First-principles data

formula	symmetry	case	method	remark	result	measured
TaS2	-	sheet	r²SCAN	doubtful	density of electronic states g(E) within roughly 0.4 eV on either side of the Fermi level 0.602 states/eV per atom	-
YRu3B2	P6/mmm	neutral Y vacancy, 36-atom cell	GGA-PBEsol	-	density of electronic states g(E) within roughly 0.4 eV on either side of the Fermi level 0.813 states/eV per atom	-
CaPd2Si2	I4/mmm	neutral Si vacancy, 25-atom cell	TPSS	-	density of electronic states g(E) within roughly 0.4 eV on either side of the Fermi level 0.496 states/eV per atom	-
Au5Sb	R32	Cd substituting for Sb, 1 in 4	TPSS	-	density of electronic states g(E) within roughly 0.4 eV on either side of the Fermi level 0.290 states/eV per atom	-
Al₃InC₃	#187	N dopant on a C site (NC) (5-fold site), with 4.76% nitrogen	DFT-LDA	-	density of electronic states g(E) within roughly 0.4 eV on either side of the Fermi level 0.238 states/eV per atom	-
AlCuTi₂	#123	Pb dopant on an Al site (PbAl), with 25% lead	LAK	-	density of electronic states g(E) within roughly 0.4 eV on either side of the Fermi level 0.964 states/eV per atom	-
Hf₂CN	#123	-	r²SCAN	-	density of electronic states g(E) within roughly 0.4 eV on either side of the Fermi level 0.200 states/eV per atom	-
ordered Hf₀.₁₂₅Ti₀.₈₇₅Si	#6	neutral Ti-site vacancy (VTi) (site 1 of 7), 32-atom supercell	GGA-PBEsol	-	density of electronic states g(E) within roughly 0.4 eV on either side of the Fermi level 0.471 states/eV per atom	-
PtNiAl4	I422	-	GGA-PBE	-	density of electronic states g(E) within roughly 0.4 eV on either side of the Fermi level 0.408 states/eV per atom	-
Sn2Si4C5Ge	P3m1	-	SCAN	-	density of electronic states g(E) within roughly 0.4 eV on either side of the Fermi level 0.115 states/eV per atom	-
RuTiBa₂O₆	#123	-	GGA-PBE	-	density of electronic states g(E) within roughly 0.4 eV on either side of the Fermi level 0.416 states/eV per atom	-
La2Co3	Cmce	-	GGA-PBE	-	density of electronic states g(E) within roughly 0.4 eV on either side of the Fermi level 1.077 states/eV per atom; electron spin polarization in an energy window around E_F -32.04 %; largest atomic spin magnetic moment 0.775 μ_B	ordered moment = 0.35 μB (powder, for Co, neutron diffraction)
V₆O₇F₅	#38	neutral vanadium-site vacancy (v_V) (next to 1 F and 5 O), 36-atom supercell	GGA-PBEsol	-	density of electronic states g(E) within roughly 0.4 eV on either side of the Fermi level 0.461 states/eV per atom; electron spin polarization in an energy window around E_F 90.77 %; total spin moment per cell 17 μ_B; largest atomic spin magnetic moment 1.524 μ_B	-
ZrHfAl₄C₅	#160	neutral Al-site vacancy (VAl) (site 3 of 4), 33-atom supercell	GGA-PBE	-	density of electronic states g(E) within roughly 0.4 eV on either side of the Fermi level 0.270 states/eV per atom	-
β-La	-	neutral monovacancy (VLa), 36-atom supercell	GGA-PBEsol	-	density of electronic states g(E) within roughly 0.4 eV on either side of the Fermi level 1.620 states/eV per atom	-
nickeline (NiAs)	#194	(112̄0) face, 7.2-Å-thick slab	GGA-PBEsol	-	density of electronic states g(E) within roughly 0.4 eV on either side of the Fermi level 0.595 states/eV per atom	-
NiIrGe₂ (1 0 0) surface	#31	5.4-Å-thick slab	GGA-PBEsol	-	density of electronic states g(E) within roughly 0.4 eV on either side of the Fermi level 0.528 states/eV per atom	-
Ti₂CN	#166	-	WC	-	density of electronic states g(E) within roughly 0.4 eV on either side of the Fermi level 0.317 states/eV per atom	-
Pt₃Sr₂BaSb₃	#155	-	GGA-PBEsol	-	density of electronic states g(E) within roughly 0.4 eV on either side of the Fermi level 0.521 states/eV per atom; modulus of rigidity (Hill average) 26.46 GPa; VRH Young's modulus 70.16 GPa; maximum zone-centre phonon frequency ω_max of the modelled cell 198.2 cm-1; enthalpy of mixing ΔH_mix from the P6̄m2 end members BaPtSb and SrPtSb 10.70 meV/atom; Hill-averaged Poisson ratio 0.326	-
Ge2PbC3	-	sheet, under +1.2% of biaxial strain in its plane	optB88-vdW	-	density of electronic states g(E) within roughly 0.4 eV on either side of the Fermi level 0.168 states/eV per atom	-
GePb₂	#119	neutral Pb-site vacancy (VPb) (next to 4 Ge), 30-atom supercell	GGA-PBE	-	density of electronic states g(E) within roughly 0.4 eV on either side of the Fermi level 0.451 states/eV per atom	-
CoS₂	#205	-	optB88-vdW	-	density of electronic states g(E) within roughly 0.4 eV on either side of the Fermi level 0.559 states/eV per atom; electron spin polarization in an energy window around E_F 26.33 %; largest atomic spin magnetic moment 0.728 μ_B	ordered moment = 0.85 μB (for Co, neutron diffraction)
PtBaP	#198	-	GGA-PBEsol	-	density of electronic states g(E) within roughly 0.4 eV on either side of the Fermi level 0.399 states/eV per atom	-
Ag₂SrGe₂	#139	neutral Ag-site vacancy (VAg), 25-atom supercell	r²SCAN	-	density of electronic states g(E) within roughly 0.4 eV on either side of the Fermi level 0.345 states/eV per atom	-
Li₂Ca	#141	La dopant on a Ca site (LaCa), 1 out of 8	MS2	-	density of electronic states g(E) within roughly 0.4 eV on either side of the Fermi level 0.751 states/eV per atom	-
ordered NiGa₀.₅Al₀.₅	#225	Pb dopant on an Al site (PbAl), 1 out of 8	r²SCAN	-	density of electronic states g(E) within roughly 0.4 eV on either side of the Fermi level 0.444 states/eV per atom	-
Ti₂Ni	#225	neutral Ti-site vacancy (VTi), 24-atom supercell	revTPSS	-	density of electronic states g(E) within roughly 0.4 eV on either side of the Fermi level 1.507 states/eV per atom	-
C15 CaAl2	Fd-3m	-	r²SCAN	-	density of electronic states g(E) within roughly 0.4 eV on either side of the Fermi level 0.474 states/eV per atom	-
MoTiSi₄	#22	W dopant on a Mo site (WMo), 1 out of 6	GGA-PBEsol	-	density of electronic states g(E) within roughly 0.4 eV on either side of the Fermi level 0.368 states/eV per atom	-
CrCTe	#31	-	PBE+rVV10L	-	density of electronic states g(E) within roughly 0.4 eV on either side of the Fermi level 0.410 states/eV per atom; electron spin polarization in an energy window around E_F 48.76 %; largest atomic spin magnetic moment 2.383 μ_B	-
Nb₃HfC₂N₂	#187	O dopant on a N site (ON), 1 out of 8	r²SCAN	-	density of electronic states g(E) within roughly 0.4 eV on either side of the Fermi level 0.345 states/eV per atom	-
V₃C₂F	#115	Sn dopant on a vanadium site (Sn_V) (4-fold site), with 16.7% tin	GGA-PBEsol	-	density of electronic states g(E) within roughly 0.4 eV on either side of the Fermi level 0.719 states/eV per atom; electron spin polarization in an energy window around E_F 28.16 %; total spin moment per cell 3.232 μ_B; largest atomic spin magnetic moment 0.837 μ_B	-